Compound, Space group, System, Functional, Remark, Result, experiment
CoCuAl, #216, "manganese substituting for copper, 1-in-8 replacement", PBEsol, -, substitutional energy -0.1 eV, -
FeCo2NiB2, #42, -, PET-OMat-S (machine-learned potential), without LO-TO splitting, highest-frequency Γ mode without LO–TO splitting 513 cm^-1, -
MgFeF4, Cmmm, -, PBEsol, -, heat of formation -2.7 eV per atom, -
InGa5P6, Cm, "(010) surface, 17.5 Å film", PBEsol, -, surface energy σ 0.9 J/m^2, -
NbMoC2, #164, "neutral carbon self-interstitial, 36-atom host supercell", r2SCAN, -, max. displacement of host atoms 0.098 Å, -
Sc5AlIn2N8, #3, -, PET-MAD-S 1.6+D3(BJ) (machine-learned potential), -, "Hill-averaged shear modulus GH 143.3 GPa; VRH Young's modulus 349.2 GPa; maximum phonon frequency at Γ (simulation cell) 665.2 cm^-1; E_mix (ref. Sc5Al3N8 and Sc5In3N8, both Cmm2) 14.86 meV per atom; ν_VRH 0.218; polycrystalline P-wave velocity 8.481 km/s", -
Cs2NaScF6, Fm-3m, "(110) surface, 12.1 Å film", rSCAN, -, theoretical minimum direct band gap 6.932 eV, -
In4AlP3As2, #8, "neutral phosphorus-site vacancy (next to 4 In), 30-atom host supercell", PBEsol, -, average outward displacement of the defect's nearest neighbors -0.326 Å; max. displacement of host atoms 0.613 Å, -
GdY2N3, P-3m1, -, PBEsol, -, theoretical band gap 0.0 eV, -
Ta2NbN3, #143, -, r2SCAN, -, average DOS within approximately ±0.4 eV of the Fermi level 0.101 states/eV per atom, -
SnSi11, #115, "neutral silicon-site vacancy (site 5 of 6), 24-atom host supercell", GFN1-xTB (tight binding), -, theoretical HOMO-LUMO energy gap ΔEHL 0.000 eV, -
TiS2, #164, "2D form, 4-layer", PBE+D3(BJ), -, nearest-neighbor distance averaged over all atoms 2.412 Å; vertical distance between the top and bottom atoms 19.59 Å; mean interlayer spacing ⟨d⟩ 5.572 Å, -
Sn4Ge2Se3Te3, #156, "neutral tellurium-site vacancy (site 3 of 3), 36-atom host supercell", r2SCAN, -, average outward displacement of the defect's nearest neighbors -0.016 Å; max. displacement of host atoms 0.530 Å, -
Ga3Al4As7, Cm, "neutral As vacancy (site 7 of 7), 42-atom cell", PBE, -, theoretical widest gap in the density of states around EF 0.327 eV; theoretical HOMO-LUMO energy gap ΔEHL 0.000 eV, -
GaAl5N6(10-10) surface, #157, 4.7 Å thin film, PBE0@PBE, -, theoretical band gap 3.8 eV, -
ordered GaP0.2As0.8(11-20) surface, #160, 4.0 Å thin film, HSE06+D3(BJ), -, theoretical minimum direct band gap 2.495 eV, "bulk GaP0.2As0.8 (alloy, F-43m): band gap = 1.65 eV (300 K, direct, electroreflectance)"
ordered Ba0.5Sr0.5O, #123, -, PBE, -, cell parameter a 3.844 Å; cell length c 5.429 Å, -
In2Ga3PAs4, #160, -, r2SCAN, -, conduction-band effective mass 0.04 mₑ, -
B2 MgAg, -, -, LDA, -, average DOS within approximately ±0.4 eV of the Fermi level 0.277 states/eV per atom, -
stishovite (SiO2), #136, "(100) face, 6.3 Å thin film", HSEsol, -, EA 3.6 eV, SiO2 (phase not stated): electron affinity = 0.9 eV
KBiS2(11-20) surface, #166, 12.3 Å thin film, PBEsol, -, nearest-neighbor distance averaged over all atoms 2.742 Å; z_max − z_min of the slab's atomic positions 10.81 Å; min. internuclear distance 2.568 Å, -
NaLiB2O4, #7, -, PBEsol, -, density 2.308 g cm⁻³; nearest-neighbor distance averaged over all atoms 1.534 Å; cell parameter a 6.378 Å; b lattice parameter 4.386 Å; cell length c 6.684 Å; interaxial angle β in the conventional cell 117.2 deg, -
Al2HfO5, Cmcm, -, PBEsol, -, harmonic average of the effective mass of holes over crystal directions 1.047 mₑ, -
In3PAs2(010) surface, #44, 19.0 Å thin film, HSE06, -, theoretical band gap 1.4 eV, "bulk In3PAs2 (alloy, F-43m): band gap = 0.7 eV (0 K, transmission edge and photoluminescence)"